In experiments on SiC (phase not stated), the mean surface energy is 2.8 J/m² (ceramic). With DFT (r2SCAN), we obtain for the (11-20) surface of SiC (space group R3m) (4.6 Å film) a surface energy γ of 2.89 J m⁻². Calculations on ZrN(10-10) surface (space group P63/mmc, hexagonal) (8.2 Å thick) with DFT (LDA) yield a DOS within ~0.2 eV of EF of 0.371 states/eV per atom. Calculations on NbTaC2 (space group R-3m, rhombohedral) with SCAN yield a DOS within ~0.4 eV of EF of 0.331 states/eV per atom. With DFT (PBEsol), we obtain for NiLiOS(11-20) surface (space group P3m1, trigonal) (4.5 Å thick) a mean nearest-neighbour distance of 1.960 angstrom, an extent of the slab's atomic coordinates along the surface normal of 3.283 angstrom and a minimum interatomic distance of 1.821 angstrom. With SevenNet-l3i5 (machine-learned potential), we obtain for SnFeMn2 (space group Ama2, orthorhombic) a lowest optical-branch frequency at the BZ center (negative for an imaginary mode) of 79.91 cm-1. With optB88-vdW, we obtain for a (010) thin film of TiSi (thickness ≈ 13 Å, Ta substituted for the outermost Ti) a work function Φ of 4.21 eV. Calculations on AlInO3(010) surface (space group Cc, monoclinic) (12.1 Å thick) with RPBE (remark: doubtful: it includes the strain energy of another functional's geometry) yield a surface energy γ of 1.10 J m⁻². Calculations on the (10-10) surface of hexagonal-diamond Ge (space group P63/mmc) (6.9 Å film, hydrogen-capped) with DFT (PBE) yield a calculated energy band gap of 1.05 eV. With DFT (LDA), we obtain for rock-salt InN(110) surface (space group Fm-3m, cubic) (11.5 Å thick) (remark: doubtful: it includes the strain energy of another functional's geometry) a surface energy γ of 1.82 J m⁻². With DFT (PBEsol), we obtain for a substitutional P impurity at the Cl site (site 2 of 5) in Sc7Cl10 (space group C2/m, monoclinic) (1 out of 20) a DOS within ~0.4 eV of EF of 0.593 states/eV per atom. With DFT (PBEsol), we obtain for Al2GaSb3(11-20) surface (space group P3m1, trigonal) (6.6 Å thick) a conduction band minimum below the vacuum level of 4.66 eV. With PET-OMat-S+D3(BJ) (machine-learned potential), we obtain for SrCsI2Cl (space group Pm, monoclinic) (remark: doubtful: the cell and its end members may not have kept one structure) a mixing enthalpy with respect to P1 CsSrCl3 and P1 CsSrI3 of -3.691 meV per atom. Calculations on the (100) surface of CsO3Cl (space group Pmn21) (13.1 Å film) with HSE06@PBE yield a conduction band minimum below the vacuum level of 0.82 eV. Calculations on the (11-20) surface of K5Cl3Br2 (space group R-3m) (9.0 Å film) with PBE+D3 yield a conduction band minimum below the vacuum level of 1.54 eV. Calculations on Al4Bi2O9 (space group Pbam, orthorhombic) with hybrid DFT (HSE06) yield a calculated maximum bandgap in the neighbourhood of the Fermi energy of 4.065 eV and a calculated electronic gap between occupied and empty levels of 4.065 eV. With PBE0@PBE, we obtain for MgSrO2(001) surface (space group Pnma, orthorhombic) (16.3 Å thick) an E_vac − E_VBM of 7.16 eV. Calculations on Pt2GeSi (space group P21/m, monoclinic) with DFT (PBE) yield a volume per atom of 16.2 Å³ per atom. Calculations on the (001) surface of LiAlO2 (space group P41212) (9.4 Å film) with PBE+D3(BJ) yield an E_vac − E_VBM of 6.29 eV. Calculations on a substitutional As impurity at the Si site (next to 6 Ni and 4 Si) in Ni4GeSi3 (space group Pmm2, orthorhombic) (16.7% As doping) with DFT (r2SCAN) yield an a of 3.213 angstrom, a b lattice parameter of 6.414 angstrom, a unit cell dimension c of 4.689 angstrom, a mean dopant-site bond length (CN = 10) of 2.543 angstrom and a relative change in mean atomic volume of 2.549 %. With SevenNet-0 (machine-learned potential), we obtain for MoW5(010) surface (space group Cmmm, orthorhombic) (4.5 Å thick) a surface energy γ of 2.91 J m⁻². Calculations on AlLiS2(11-20) surface (space group P3m1, trigonal) (5.6 Å thick) with HSE03 yield a calculated Eg^dir of 3.795 eV. When bulk LiSi2N3 (Cmc21) is measured, the optical gap is 6.4 eV (the energy of exciton creation, at an unstated temperature, by diffuse reflectance). Calculations on LiSi2N3(110) surface (space group Cmc21, orthorhombic) (9.2 Å thick) with HSE06@PBE yield a calculated energy band gap of 4.94 eV. With AM05, we obtain for AlGa2InAs4(11-20) surface (space group R3m, rhombohedral) (8.3 Å thick) an E_vac − E_VBM of 4.94 eV. Calculations on NiPdGeSi(100) surface (space group Pmn21, orthorhombic) (5.0 Å thick) with DFT (PBE) yield a surface energy γ of 1.18 J m⁻².